DFT results

hexagonal Y2MnFeO6 (P-6m2), pressure: 4 GPa / PET-OMat-S (machine-learned potential) (remark: not the ground state) / volume: 12.6 Å³/atom
Mg2Pt3O8 (R-3m), +1% biaxial strain in the (10-10) plane / MACE-MPA-0 (machine-learned potential) / volume: 12.2 Å³/atom
fcc Ti / GFN1-xTB (tight binding) / volume: 18.3 Å³/atom; vs observed: Ti (P63/mmc): volume = 17.66 Å³/atom (diffraction)
tetragonal Ga2AlN3 (I-4m2) / PBE / volume: 11.4 Å³/atom
monoclinic SrLa2ZrO6 (P21/c) / PBEsol / volume: 15.6 Å³/atom
monoclinic Cs5RbCl6 (P2/m) / PET-MAD-S 1.6 (machine-learned potential) / volume: 34.7 Å³/atom
O3-type NaCoO2, uniaxially strained by +2.4% along [1-100] / PET-OMAD-S+D3(BJ) (machine-learned potential) / volume: 9.2 Å³/atom
orthorhombic GeSi2O6 (C222), uniaxially strained by +1% along [010] / rigid-ion Morse (force field) / volume: 14.9 Å³/atom